* Li2HfN2 [P-3m1]: r2SCAN average volume per atom 10 Å³/atom
* SbAlF6 [R-3], on the lattice of IrAlF6: PBEsol lowest zone-centre optic mode frequency (negative when imaginary) 106.7 cm⁻¹
* LaAuSi [Pmmm], lattice fixed to that of LaZnSi: HSE06 DOS near EF (about ±0.2 eV) 0.419 states/eV per atom
* Re4S3Se5 [P3m1]: r2SCAN+rVV10+SOC calculated E_gap 0.0 eV
* V3Ta2TiC6 [P4mm]: AM05 DOS near EF (about ±0.4 eV) 0.485 states/eV per atom
* HfAlSi [Fdd2]: r2SCAN DOS near EF (about ±0.2 eV) 0.621 states/eV per atom, direction-averaged Drude plasma frequency 5.352 eV, orientation-averaged ρλ product 10.28 10⁻¹⁶ Ω m²
* ZnRhIn2 [P4/mmm]: LDA average volume per atom 17 Å³/atom
* Na4Ag2BrCl5 [Cmmm]: r2SCAN me* 0.37 m_e
* Y2Co4AlGa3 [Amm2], lattice fixed to that of Y2Rh4AlGa3: HSEsol DOS near EF (about ±0.2 eV) 0.358 states/eV per atom
* Mg4AuGa [I422]: PBEsol E_f -0.3 eV/atom
* NaLiCuPS4 [I-4], -1.6% biaxial strain parallel to (001): PBEsol average volume per atom 19 Å³/atom
* Fe6AlGaGe4 [Immm]: SevenNet-l3i5 (machine-learned potential) E_f -0.2 eV/atom
* MnFePtGa [F-43m]: BLYP DOS near EF (about ±0.2 eV) 0.947 states/eV per atom, average vF 1.783 10⁵ m/s, spin polarisation near the Fermi level 16.65 %, largest on-site spin moment 3.060 μB
* YSc6InN8 [Cmmm]: PET-MAD-S 1.6 (machine-learned potential) E_f -1.9 eV/atom
* Sb2OSSe [C2/m]: HSE06+D3(BJ) E_f -0.7 eV/atom
* Cd4Mg2Se5Te [P3m1], under an applied pressure of 0.5 GPa: mBEEF calculated lowest direct band-gap energy E_dir 0.851 eV
* Ba2PdGe [R3m]: HSE06 E_f -0.7 eV/atom
* Li2Nb2Se3Te [P3m1]: MS2 average volume per atom 19 Å³/atom
* Ge3N4 [P31c], +2.4% uniaxial strain along [11-20]: r2SCAN (remark: without LO-TO splitting) highest phonon wavenumber at q = 0 (without LO–TO splitting) 894 cm⁻¹; vs measured: unstrained Ge3N4 (Fd-3m): highest zone-centre phonon = 854 cm⁻¹ (polycrystal, Raman)
* CrSnO2 [P6_3/mmc]: TASK DOS near EF (about ±0.2 eV) 0.096 states/eV per atom, spin polarisation near the Fermi level 7.63 %, largest on-site spin moment 3.149 μB
* KPbTlBr6 [P312]: SevenNet-l3i5+D3(BJ) (machine-learned potential) average volume per atom 37 Å³/atom
* SICl [P1]: SevenNet-l3i5+D3(BJ) (machine-learned potential) average volume per atom 33 Å³/atom
* W3Ru5 [P-6m2]: HSE06 DOS near EF (about ±0.2 eV) 0.728 states/eV per atom
* BaLuO6I [P312], +1% biaxial strain in the (0001) plane: HSE06 average volume per atom 17 Å³/atom
* NaBa2CsCl6 [R3]: PET-MAD-S 1.6+D3(BJ) (machine-learned potential) elastic modulus C44 7.01 GPa, Poisson's ratio (Voigt–Reuss–Hill average) 0.370, vL (polycrystal) 2.965 km s⁻¹, S-wave velocity of the polycrystalline material 1.347 km s⁻¹, elastic Debye temperature θD 137.2 K
* PbSn3Te4 [Cmmm]: vdW-DF3-opt2 E_f -0.3 eV/atom
* Sc3Zn2Ga [P-3m1], +0.8% biaxial strain parallel to (0001): r2SCAN lowest zone-centre optic mode frequency (negative when imaginary) 101.7 cm⁻¹
* Ag2Pd3Zn [P4/mmm]: r2SCAN+rVV10 DOS near EF (about ±0.2 eV) 0.276 states/eV per atom
* Sc3GaO [Pm-3m]: PBEsol direction-averaged Drude plasma frequency 3.686 eV, orientation-averaged ρλ product 13.97 10⁻¹⁶ Ω m², Poisson's ratio (Voigt–Reuss–Hill average) 0.231, vL (polycrystal) 6.826 km s⁻¹, S-wave velocity of the polycrystalline material 4.037 km s⁻¹, elastic Debye temperature θD 529.3 K
* NaHg2AlS4 [I-42m]: PBEsol me* 0.15 m_e
* AlB2-type NbB2 [P6/mmm], +0.8% biaxial strain in the (10-10) plane: PBEsol lowest zone-centre optic mode frequency (negative when imaginary) 417.8 cm⁻¹
* Sr2SiN2F2 [P-3m1]: TASK me* 0.82 m_e